{"compound": "VNb2Rh3", "space_group": "P4/mmm", "system": "on the lattice of TaNb2Rh3", "method": "SevenNet-l3i5 (machine-learned potential)", "remark": "without LO-TO splitting", "highest-frequency Γ mode without LO–TO splitting [cm^-1]": 186}
{"compound": "TiSn3S6Se2", "space_group": "#12", "method": "PET-OMat-S (machine-learned potential)", "Voigt–Reuss–Hill shear modulus [GPa]": 24.78, "modulus of elasticity (Hill average) [GPa]": 60.93, "Poisson's ratio (Hill)": 0.229, "longitudinal sound speed in the polycrystalline material [km s⁻¹]": 4.048, "S-wave velocity of the polycrystalline material [km s⁻¹]": 2.399, "Debye temperature from elastic wave velocities [K]": 273.3}
{"compound": "ZrW3O8", "space_group": "#1", "method": "PET-MAD-S 1.6 (machine-learned potential)", "remark": "doubtful: the cell and its end members may not have kept one structure", "mixing enthalpy with respect to P21/c ZrO2 and P21/c WO2 [meV atom⁻¹]": 82.23}
{"compound": "ZrPt2S2Te4", "space_group": "#156", "system": "at 1.5 GPa", "method": "rVV10", "remark": "without LO-TO splitting", "highest-frequency Γ mode without LO–TO splitting [cm^-1]": 280}
{"compound": "CuInAl3GaO8", "space_group": "#160", "method": "BEEF-vdW", "remark": "doubtful: it includes the strain energy of another functional's geometry", "mixing enthalpy with respect to F-43m CuInAl4O8 and F-43m CuInGa4O8 [meV atom⁻¹]": 3.178}
{"compound": "LaPt2Ag2", "space_group": "#69", "method": "optPBE-vdW", "N(E) within ~0.4 eV of E_F [states/eV per atom]": 0.386, "maximum zone-centre phonon frequency ω_max of the modelled cell [cm^-1]": 179.2}
{"compound": "ordered MgS0.5Se0.25Te0.25", "space_group": "#12", "method": "r²SCAN", "E_form [eV/atom]": -1.40}
{"compound": "VRh7", "space_group": "#225", "method": "PET-MAD-S 1.6 (machine-learned potential)", "lowest Γ-point phonon frequency excluding acoustic modes (imaginary reported as negative) [cm^-1]": 79.47}
{"compound": "Ti3Pt3Pb2Si", "space_group": "#156", "method": "r²SCAN", "hole effective mass (harmonic mean over directions) [m_0]": 0.668}
{"compound": "BeHg3S2Se2", "space_group": "#42", "system": "-1% biaxial strain in the (001) plane", "method": "r2SCANh", "theoretical E_g [eV]": 1.05}
{"compound": "Ca2GeSe4", "space_group": "#40", "method": "SevenNet-0 (machine-learned potential)", "remark": "without LO-TO splitting", "highest-frequency Γ mode without LO–TO splitting [cm^-1]": 261}
{"compound": "GeTl2Se2O8", "space_group": "R-3m", "method": "PBEsol", "m_e* [m_0]": 0.57}
{"compound": "Pt4InSn7", "space_group": "P-43m", "method": "PBEsol", "bulk modulus B [GPa]": 108}
{"compound": "Ba2YAg5S6", "space_group": "C2/m", "method": "r²SCAN", "static dielectric constant κ": 14.4}
{"compound": "MgZrN2", "space_group": "R-3m", "method": "HSE06", "theoretical E_g [eV]": 2.08}
{"compound": "MgS2", "space_group": "#166", "method": "r²SCAN", "V/N [A^3/atom]": 20.5}
{"compound": "ordered In0.5Ga0.5As0.5Sb0.5", "space_group": "#99", "method": "r²SCAN", "V/N [A^3/atom]": 26.0}
{"compound": "In7As2Sb5", "space_group": "#160", "system": "+1.5% uniaxial strain along [11-20]", "method": "r²SCAN", "lowest Γ-point phonon frequency excluding acoustic modes (imaginary reported as negative) [cm^-1]": 21.19}
{"compound": "KYSSe", "space_group": "R3m", "method": "r²SCAN", "remark": "without LO-TO splitting", "highest-frequency Γ mode without LO–TO splitting [cm^-1]": 259}
{"compound": "MoMn3Ge2C2", "space_group": "#156", "method": "r2SCAN+rVV10", "magnetic moment [μ_B/atom]": 0.76}
{"compound": "NbMoSe3Te", "space_group": "P3m1", "method": "rVV10", "remark": "doubtful: two programs disagree under rVV10", "magnetic moment [μ_B/atom]": 0.10}
{"compound": "Cu2SnBr6", "space_group": "#148", "method": "PET-MAD-S 1.6+D3(BJ) (machine-learned potential)", "lowest Γ-point phonon frequency excluding acoustic modes (imaginary reported as negative) [cm^-1]": 41.54}
{"compound": "Ti3Bi", "space_group": "#223", "method": "HSE06", "theoretical E_g [eV]": 0.00, "expt.": "Ti3Bi (phase not stated): band gap = 0 eV (a metal, no gap)"}
{"compound": "ordered Cd0.5Zn0.5SiSb1.5P0.5", "space_group": "#1", "method": "HSE06", "E_form [eV/atom]": -0.06}
{"compound": "In4P2BiSb", "space_group": "#115", "method": "r²SCAN", "lowest Γ-point phonon frequency excluding acoustic modes (imaginary reported as negative) [cm^-1]": 30.09}
{"compound": "Hf5Ta3V4", "space_group": "#107", "method": "MS0", "E_form [eV/atom]": 0.12}
{"compound": "AuSn2", "space_group": "C2/c", "method": "MACE-MPA-0 (machine-learned potential)", "V/N [A^3/atom]": 24.5, "expt.": "AuSn2 (Pbca): volume = 23.72 Å³/atom (diffraction)"}
{"compound": "InGa2AlAs4", "space_group": "P3m1", "method": "GW (G0W0 from HSE06)", "theoretical E_g [eV]": 1.38}
{"compound": "In2AlGa3P6", "space_group": "#1", "method": "r2SCAN+D3(BJ)-ATM", "remark": "doubtful: it includes the strain energy of another functional's geometry", "mixing enthalpy with respect to Cc InAl2P3 and Cc InGa2P3 [meV atom⁻¹]": 1.292}
{"compound": "K2O", "space_group": "#62", "method": "PET-MAD-S 1.6 (machine-learned potential)", "remark": "without LO-TO splitting", "highest-frequency Γ mode without LO–TO splitting [cm^-1]": 324}
{"compound": "BiSeO", "space_group": "#139", "method": "MACE-MPA-0 (machine-learned potential)", "C11 [GPa]": 118.2, "C12 [GPa]": 76.70, "C13 [GPa]": 48.30, "C33 [GPa]": 127.0, "C44 [GPa]": -1.78}
{"compound": "Ag2Na3H5", "space_group": "C2/m", "method": "r²SCAN", "remark": "doubtful: two programs disagree under PBEsol", "lattice constant a [Å]": 10.97, "cell length c [Å]": 9.801}